Computed values

DFT (PBEsol) predicts that TaCrN2 (tantalum chromium nitride) (P3m1) (spins alternating (0001) planes) has a magnetic moment of 0.00 μB/atom. DFT (PBEsol) gives the Mn-Fe-Pd-Ni compound Mn3FePd3Ni (Imm2) (remark: not the ground state) a longest distance from Mn to its first shell of neighbours of 2.776 Å. DFT (r2SCAN) gives Fe3Al2VO8 (iron aluminum vanadium oxide) (C2/m) a magnetic moment of 0.21 μB/atom. PBEsol+U predicts that Zn3LuPAs2 (P-6m2) (+1% uniaxial strain along [0001], other dimensions held) has an electron effective mass of 0.10 m_e. DFT (PBE) gives CrFeAs (chromium iron arsenide) (P-62m) (remark: not the ground state) a magnetic moment of 0.70 μB/atom. LAK gives ZrMoTi2O8 (zirconium molybdenum titanium oxide) (C222) a magnetic moment of 0.17 μB/atom. MACE-MPA-0 (machine-learned potential) gives NdOBr (Cmme) (-0.75% uniaxial strain along [100]) a volume of 20.7 Å³/atom. When unstrained NdOBr (P4/nmm) is measured, the volume is 20.49 Å³/atom (diffraction). DFT (PBEsol) predicts that Zr4Hf4C3N5 (Cm) has a density of states within about 0.4 eV of the Fermi level of 0.261 states/eV per atom. DFT (PBEsol) predicts that AgLiCO3 (P1) (P1 order with 67% unlike pairs) has an electron effective mass of 0.97 m_e. DFT-LDA predicts that SnGe3Si2Sb8 (Pm) (remark: doubtful: it includes the strain energy of another functional's geometry) has a formation energy of 0.27 eV/atom. DFT (PBEsol) gives Fe6CoNi (Amm2) (+1% biaxial strain in the (001) plane, other dimensions held) a magnetic moment of 2.18 μB/atom. DFT (PBEsol) gives Sn2Si3Ge5 (I-4m2) (-0.8% uniaxial strain along [110]) a volume of 23.8 Å³/atom. PBE+rVV10L gives PbSe2O5 (P21/c) a hole mass (harmonic mean over directions) of 1.482 m_e. DFT (PBEsol) gives Ta3NbTi2C6 (tantalum niobium titanium carbide) (C2) a density of states within about 0.4 eV of the Fermi level of 0.316 states/eV per atom. DFT (PBEsol) gives Hf2Ba2P3Br3 (P-6m2) (on the lattice of Ba2Hf2P3Cl3) a mean distance to the nearest neighbour of 2.751 Å and a mean distance from the Br site to its 2 nearest neighbours of 2.700 Å. DFT (PBE) predicts that WMoO6 (tungsten molybdenum oxide) (P21) (-2.25% uniaxial strain along [010]) (remark: doubtful) has an electron effective mass of 0.64 m_e. DFT (PBE) predicts that RhCo (P-6m2) has a volume of 12.9 Å³/atom. rev-vdW-DF2 predicts that SnZrS2Se2 (Pm) has a formation energy of -0.89 eV/atom. DFT (r2SCAN) gives MnFeCo2Ni4 (Pmm2) (+1% uniaxial strain along [100]) a density of states within about 0.2 eV of the Fermi level of 0.686 states/eV per atom, a spin polarisation near the Fermi level of -58.83 % and a largest spin moment on one atom of 3.487 μB. PET-OMAD-S (machine-learned potential) predicts that InGa2Al2As5 (indium gallium aluminum arsenide) (Cm) (-2% uniaxial strain along [010]) has a volume of 23.6 Å³/atom. DFT (PBE) predicts that MoN (molybdenum nitride) (P63/mmc) (-4.5% uniaxial strain along [0001], other dimensions held) (remark: doubtful) has an energy relative to the unstrained cell of 52.61 meV/atom. DFT (PBEsol) predicts that Ir4NiSi10 (iridium nickel silicide) (I4/m) has a density of 8.312 g/cm³, a mean distance to the nearest neighbour of 2.389 Å, a lattice constant a of 8.865 Å, a lattice constant c of 5.635 Å and a mean distance from the Ir site to its 8 nearest neighbours of 2.454 Å. PBE+D3(BJ) predicts that InTe (indium telluride) (P63/mmc) has a volume of 35.3 Å³/atom. Measurements on InTe (Fm-3m) find a volume of 29.22 Å³/atom (diffraction). DFT (r2SCAN) predicts that ZB GaAs has a calculated band gap of 0.94 eV. In experiments on it, the band gap is 1.42 eV (zincblende, 297 K, earlier measurement quoted from literature). DFT (PBEsol) predicts that PtCu5 (Cmmm) (+2% uniaxial strain along [001]) has a volume of 12.2 Å³/atom. WC gives Bi (C2/m) a calculated band gap of 0.00 eV. Measurements on Bi (phase not stated) find a band gap of 0.8 eV (monolayer, planar honeycomb bonded to SiC(0001), topologically nontrivial gap). DFT (PBE) gives CaHgAs (P63/mmc) a density of states within about 0.2 eV of the Fermi level of 0.410 states/eV per atom. DFT (r2SCAN) gives a sheet of WS2 (+1.5% uniaxial strain in its plane, at right angles to a shortest lattice vector) a work function of 5.88 eV. PBE+D3(BJ) predicts that Ca3Ga2O5Cl2 (I4/mmm) has a formation energy of -2.46 eV/atom. DFT-LDA predicts that InBN2 (R3m) has a hole mass (harmonic mean over directions) of 0.410 m_e. PET-MAD-S 1.6 (machine-learned potential) gives InGaSb2 (P3m1) (+1.5% shear strain between [11-20] and [1-100]) a lowest optical phonon at the zone centre (negative if imaginary) of 41.13 cm⁻¹. HSE06@PBE predicts that LuYAl2O6 (lutetium yttrium aluminum oxide) (R32) has a calculated smallest direct gap of 7.144 eV.